Computed values

| Crystal | Symmetry | Case | Theory | Remark | Result | experiment |
|---|---|---|---|---|---|---|
| Ti3Te2SSe3 | - | freestanding sheet | DFT (LDA) | doubtful: the cell and its end members may not have kept one structure | mixing energy relative to isostructural TiSSe and TiTeSe sheets 10.50 meV per atom | - |
| LaAgO2 | P63/mmc | neutral O vacancy, 32-atom cell, from the pure elements | MACE-MPA-0 (machine-learned potential) | - | formation enthalpy 4.31 eV | - |
| (110) ZB indium phosphide surface | - | 8.2-Å-thick slab | PET-MAD-S 1.6+D3(BJ) (machine-learned potential) | - | γ_surf 0.85 J m⁻² | surface energy = 0.86 J/m² (single crystal, (110) face, indentation bend fracture) |
| VPt3 | Pm-3m | - | DFT-PBEsol | - | cell parameter a 3.865 angstrom | a = 3.879 Å (diffraction) |
| hcp Zn | P63/mmc | (10-10) surface, 11.3 Å film | MACE-MPA-0 (machine-learned potential) | - | γ_surf 0.60 J m⁻² | Zn (P63/mmc): mean surface energy = 0.83 J/m² (solid-vapor, at the melting point) |
| Mo2WS3Te3 | - | freestanding sheet | DFT-PBE | doubtful: the cell and its end members may not have kept one structure | mixing energy relative to isostructural MoSTe and WSTe sheets -3.009 meV per atom | - |
| Al4SbAs3 | P-43m | - | MACE-MPA-0 (machine-learned potential) | - | Hill shear modulus 30.45 GPa; aggregate Young's modulus Y (VRH) 79.83 GPa; Γ-point frequency of the computational cell's topmost phonon branch 328.0 1/cm; mixing enthalpy with respect to F-43m AlSb and F-43m AlAs 27.98 meV per atom | - |
| zirconia (ZrO2) | P42/nmc | (101)-oriented surface, 5.9-Å-thick slab | DFT (r2SCAN) | - | mean nearest-neighbor separation 2.082 angstrom; geometric slab thickness excluding atomic radii 4.537 angstrom; shortest interatomic contact 2.039 angstrom | - |
| (10-10) BaTaS3 surface | P63/mmc | 17.6-Å-thick slab | DFT-PBEsol | - | average DOS within approximately ±0.2 eV of the Fermi level 0.302 states/eV per atom | - |
| hieratite (potassium hexafluorosilicate) | - | (110)-oriented surface, 5.7-Å-thick slab | DFT-PBE | - | computed lowest direct bandgap 6.797 eV | bulk K2SiF6 (Fm-3m): optical gap = 9.6 eV (powder, 7.3 K, exciton peak in synchrotron VUV luminescence excitation spectrum) |
| Zn6S5Se | P3m1 | P on the S site (PS) (site 5 of 5), 1/20 substitution | DFT (r2SCAN) | - | cell parameter a 3.831 angstrom; lattice constant c 18.98 angstrom; average bond length at the dopant site (4 nearest neighbors) 2.318 angstrom; relative change in mean atomic volume 0.044 % | - |
| ordered Sn0.5Ge0.5 | F-43m | - | DFT-PBE | - | average volume per atom 30.6 Å3/atom | - |
| TiPt3SSe7 | Pm | Cl on the Se site (ClSe) (site 2 of 7), 1/14 substitution | DFT-PBE | doubtful: it includes the strain energy of another functional's geometry | substitutional energy 0.60 eV | - |
| lithium orthotitanate (Li4TiO4) | Cmcm | neutral O-site vacancy (VO) (site 2 of 2), relative to the pure elements, supercell of 36 atoms | vdW-DF-cx | doubtful: it includes the strain energy of another functional's geometry | formation enthalpy 6.57 eV | - |
| titanium carbide (TiC) | - | thin (001)-oriented layer, thickness of about 9 Å, with substitution of the outermost Ti by Mo | PW91 | - | average DOS within approximately ±0.2 eV of the Fermi level 0.554 states/eV per atom | - |
| AuCuSn2 | P-3m1 | - | PET-OMat-S (machine-learned potential) | - | C44 31.59 GPa | - |